With PBEsol, we obtain for the Co1 Cu2 (100) surface (I4/mmm) (d_slab = 6.1 Å) a DOS near E_F (about ±0.2 eV) of 0.866 states/eV per atom, a DOS spin polarization near E_F of -61.29 % and a highest spin magnetic moment among all atomic sites of 1.725 μB. With PET-OMat-S (machine-learned potential), we obtain for ordered Sn0.5Si0.2Ge0.3 (R3m) a C44 of 24.15 GPa, a frequency of the highest optical mode at Γ in the computed cell of 347.6 cm⁻¹ and a SnGe–SnSi mixing energy (R3m endmembers as reference) of 2.660 meV atom⁻¹. With PBE, we obtain for Mo1 Pd1 S6 Ti1 (Cm) a DOS near E_F (about ±0.2 eV) of 0.203 states/eV per atom. With GW (G0W0 from PBE), we obtain for Al1 Ga1 In2 P4 (Pm) a calculated band gap of 2.0 eV. As measured, Al0.25Ga0.25In0.5P (alloy, F-43m) has a band gap of 2.25 eV (disordered alloy, at direct-indirect crossover composition). Calculations on the Si1 Ti1 (010) surface (Cmmm) (d_slab = 8.2 Å) with LDA yield a DOS near E_F (about ±0.2 eV) of 0.871 states/eV per atom. With PBE, we obtain for a neutral Al vacancy (4-fold site) in CaAl2CGe (P3m1) (30-atom cell) a maximum host-atom displacement of 0.416 angstrom. With PBEsol, we obtain for vanadium replacing titanium in C54-TiSi2 (with 8.33% vanadium) a DOS near E_F (about ±0.4 eV) of 0.348 states/eV per atom. With PBEsol, we obtain for a neutral selenium monovacancy (next to 2 Ta and 1 Zr) in a sheet of Hf1 Se6 Ta1 Zr1 (supercell of 27 atoms) a work function φ of 4.9 eV. With r2SCAN, we obtain for a (10-10)-oriented film of Ca1 Ga2 (t ≈ 8 Å, outermost Ga atoms replaced with In) (remark: doubtful) a DOS near E_F (about ±0.2 eV) of 0.428 states/eV per atom. Calculations on a neutral oxygen monovacancy (site 4 of 4) in ordered Ge0.75Si0.25O2 (P2/m) (supercell of 48 atoms) with r2SCAN yield an avg. 1NN radial relaxation around the defect (+ outward, − inward) of -0.025 angstrom and a maximum host-atom displacement of 0.161 angstrom. Calculations on a neutral tellurium monovacancy (site 4 of 6) in a sheet of Bi1 Sb2 Sc1 Te6 (supercell of 20 atoms) with r2SCAN (remark: doubtful) yield a conduction band minimum below the vacuum level of 4.6 eV. With PW91, we obtain for the (111) surface of AuCu3-type ScIn3 (Pm-3m) (7.7 Å film) a DOS near E_F (about ±0.2 eV) of 0.666 states/eV per atom. Calculations on S2 Ti1 (P-3m1) with PBE+D3(BJ) yield a cell parameter a of 3.361 angstrom, a cell length c of 5.500 angstrom, a mass density of 3.457 g cm⁻³, an average nearest-neighbor distance of 2.410 angstrom and an average interlayer spacing of 5.500 angstrom. As measured, it has a = 3.409, c = 5.703 Å (powder X-ray diffraction) and a density of 3.28 g/cm³. Calculations on the N3 Ti2 Zr1 (010) surface (Immm) (d_slab = 4.4 Å) with PET-OMAD-S (machine-learned potential) yield an E_surf of 1.4 J m-2. Calculations on a neutral copper monovacancy in Al1 Cu2 Ga1 O4 (P-3m1) (pure-element reservoirs, 32-atom supercell) with r2SCAN+D3(BJ)-ATM (remark: doubtful: it includes the strain energy of another functional's geometry) yield an E_form of 1.3 eV. With PBEsol, we obtain for the (001) surface of SnGe (Pmma) (18.5 Å film, hydrogen-capped) a work function φ of 4.4 eV. With PBE, we obtain for gold replacing silver in Ag1 Al2 Cu1 (P4mm) (1-in-8 replacement) a DOS near E_F (about ±0.4 eV) of 0.391 states/eV per atom. Calculations on zinc-blende AlAs (F-43m) with PBE yield a cell parameter a of 5.736 angstrom, a mass density of 3.587 g cm⁻³, an average nearest-neighbor distance of 2.484 angstrom and an average distance from As to its 4 nearest neighbors of 2.484 angstrom. As measured, AlAs (F-43m) has a = 5.661 Å (zincblende, 298 K) and a density of 3.7 g/cm³ (zincblende, 298 K). With rev-vdW-DF2, we obtain for the Al1 As2 Ga2 N1 (100) surface (I-4m2) (d_slab = 5.7 Å) an E_surf of 0.8 J m-2. Calculations on ordered In0.75Al0.25N (Pm) with PET-OMAD-S (machine-learned potential) yield a formation energy per atom of -0.3 eV/atom. Calculations on the Cd2 Hg1 S2 Se1 (11-20) surface (P3m1) (d_slab = 8.5 Å) with PBE yield a calculated band gap of 1.2 eV. With PBE, we obtain for the (11-20) surface of TiTaC2 (R-3m) (6.2 Å film) a DOS near E_F (about ±0.2 eV) of 0.470 states/eV per atom. With PBE, we obtain for a neutral nitrogen-on-silicon antisite in ordered Ge1.5Si1.5N4 (P-6) (supercell of 28 atoms) a calculated gap between the highest occupied and lowest unoccupied levels of 0.000 eV. Calculations on a two-dimensional crystal of Hf2 S6 Zr1 (P-31m) (4L) with SevenNet-0+D3(BJ) (machine-learned potential) yield a cleavage energy of 0.4 J m-2. With PET-OMat-S (machine-learned potential), we obtain for Ga substituting for Al in IrCuAl4 (I422) (1 in 16) a substitution energy E_sub of 0.3 eV. With LDA, we obtain for the H1 Nb1 (001) surface (I4/mmm) (d_slab = 9.8 Å) a work function φ of 3.5 eV. With r2SCAN, we obtain for Cu1 O6 Si2 Zn1 (Cm) a DOS near E_F (about ±0.4 eV) of 0.140 states/eV per atom, a DOS spin polarization near E_F of -85.51 % and a highest spin magnetic moment among all atomic sites of 0.534 μB. With PBE+D3(BJ), we obtain for In3AlGa2N6 (P31m) a CBM effective mass of 0.10 m₀. With PET-OMat-S (machine-learned potential), we obtain for a neutral cobalt monovacancy (next to 8 Si) in Co3 Si4 V2 (P-3m1) (pure-element reservoirs, 36-atom supercell) an E_form of 2.5 eV. With PBE, we obtain for the Ir2 Ni1 (0001) surface (P-3m1) (d_slab = 19.2 Å) an average nearest-neighbor distance of 2.584 angstrom, an extent of the slab's atomic coordinates along the surface normal of 16.88 angstrom and a minimum nearest-neighbour distance of 2.562 angstrom. With PET-MAD-S 1.6 (machine-learned potential), we obtain for W2MoSi6 (Fmmm) a V/N of 13 Å^3/atom. With r2SCAN, we obtain for the Mg1 Te3 Zn2 (100) surface (Imm2) (d_slab = 10.9 Å) a conduction band minimum below the vacuum level of 3.2 eV.